DFT results

We ran LDA on LiTi3O6 [P-3m1, trigonal] and found that its net magnetic moment μ is 0.10 μ_B/atom.

When Mg3NiSi4O12 [C2, monoclinic] is calculated with r²SCAN, the net magnetic moment μ is 0.10 μ_B/atom.

We ran PW91 on RbFe2Bi2 [I4/mmm, tetragonal] (↑↓↑↓ spin stacking of (100) planes) and found that its net magnetic moment μ is 0.00 μ_B/atom.

We ran r²SCAN on YMn3Nb3Ge6 [P6mm, hexagonal] and found that its net magnetic moment μ is 0.54 μ_B/atom.

When KTlCr2F6 [Fm-3m, cubic] is calculated with LDA, the net magnetic moment μ is 0.80 μ_B/atom.

We ran HSE06 on cubic strontium manganese trioxide (4.5 GPa) and found that its net magnetic moment μ is 0.60 μ_B/atom.

We ran PBE on lacunar spinel V4GaS8 [F-43m, cubic] (under uniaxial strain of -1.2% in the [001] direction) and found that its net magnetic moment μ is 0.38 μ_B/atom. Experiment gives unstrained V4GaS8 (F-43m) a saturation moment per atom of 0.062 μB.

We ran PBEsol on cubic LaCoO3 [Pm-3m] (at 5 GPa) (remark: doubtful) and found that its net magnetic moment μ is 0.30 μ_B/atom. Experiment gives LaCoO3 (phase not stated) a saturation moment per atom of 0.14 μB (epitaxial film under tensile strain).

We ran LDA on ScCrH2 [Pmmm] and found that its net magnetic moment μ is 0.55 μ_B/atom.

We ran HSE06 on rutile ferrous fluoride [P42/mnm, tetragonal] ((001) plane strained biaxially by +2%) and found that its net magnetic moment μ is 0.00 μ_B/atom. In experiments on FeF2 (amorphous), the saturation moment per atom is 1.3 μB (film, approximate; saturated at high field, below 21 K, magnetization).

When CaFe2PbO6 [P4/mmm, tetragonal] is calculated with PBEsol, the net magnetic moment μ is 0.72 μ_B/atom.

We ran PBE on Fe2Pt3Pd3 [P4mm, tetragonal] and found that its net magnetic moment μ is 1.08 μ_B/atom.

When CaPbCrNbO6 [F-43m, cubic] is calculated with r²SCAN, the net magnetic moment μ is 0.30 μ_B/atom.

When CoTi3O7 [R-3, rhombohedral] is calculated with r²SCAN, the net magnetic moment μ is 0.27 μ_B/atom.

When Mn [Im-3m] is calculated with PBEsol, the net magnetic moment μ is 0.71 μ_B/atom.

When KCoHfF7 [Cmcm, orthorhombic] is calculated with r²SCAN, the net magnetic moment μ is 0.30 μ_B/atom.

When lithium ferrophosphate [I-4, tetragonal] is calculated with LDA+U, the net magnetic moment μ is 0.57 μ_B/atom. Experimentally, LiFePO4 (orthorhombic olivine, Pnma) has a saturation moment per atom of 0.6286 μB (single crystal, in a saturating field, 5 K, pulsed-field magnetization).

When RuNiCu2 [P4/mmm, tetragonal] is calculated with revPBE, the net magnetic moment μ is 0.40 μ_B/atom.

When HfMn6Sn6 [P6/mmm, hexagonal] is calculated with LAK, the net magnetic moment μ is 1.47 μ_B/atom.

When Nd2SbO2 [I4/mmm, tetragonal] ((110) plane strained biaxially by -1%) is calculated with PBE, the net magnetic moment μ is 1.21 μ_B/atom.

We ran PBEsol on CoFe [P21/m, monoclinic] and found that its net magnetic moment μ is 2.16 μ_B/atom. When CoFe (CuZn type, Pm-3m) is measured, the saturation moment per atom is 2.35 μB (0 K, ordered state).

We ran PBE on MnVN2 [R-3m, rhombohedral] and found that its net magnetic moment μ is 0.83 μ_B/atom.

When cubic ferrosoferric oxide (4 GPa) is calculated with PBEsol, the net magnetic moment μ is 0.57 μ_B/atom. In the lab, Fe3O4 (inverse spinel, Fd-3m) at ambient pressure shows a saturation moment per atom of 0.586 μB (low temperature).

When Fe2Co3Ni3 [P4mm, tetragonal] (under uniaxial strain of +0.5% in the [001] direction) is calculated with PBEsol, the net magnetic moment μ is 1.49 μ_B/atom.